Computed values

With PBEsol, we obtain for CoCu [P-3m1] (at 10 GPa) a DOS within ~0.2 eV of E_F of 0.733 states/eV per atom, a spin polarisation of the electronic states near the Fermi level of -54.72 % and a largest single-site spin moment (m_max) of 1.581 μB.
Calculations on oxygen [P4_2/mnm] (at 6 GPa) with LDA yield a largest single-site spin moment (m_max) of 0.515 μB.
With r2SCAN, we obtain for PbVO3 [P4/mmm] a density of 8.822 g/cm3, a mean nearest-neighbor separation of 2.090 Å, a lattice constant a of 3.866 Å, a unit cell dimension c of 3.854 Å and an avg. NN distance at the Pb site (8 neighbors) of 2.730 Å.
Calculations on AlB2-type tantalum diboride [P6/mmm] with PBEsol (remark: doubtful) yield a VRH shear modulus G of 212.8 GPa, a polycrystalline Young's modulus (Hill) of 522.6 GPa, an elastic constant C13 of 212.7 GPa, a ν_VRH of 0.228, an aggregate compressional wave velocity V_P of 6.980 km s⁻¹ and a transverse acoustic velocity v_T in polycrystalline form of 4.145 km s⁻¹. In the lab, it shows a shear modulus of 228 GPa (powder) and a Young's modulus of 551 GPa (powder).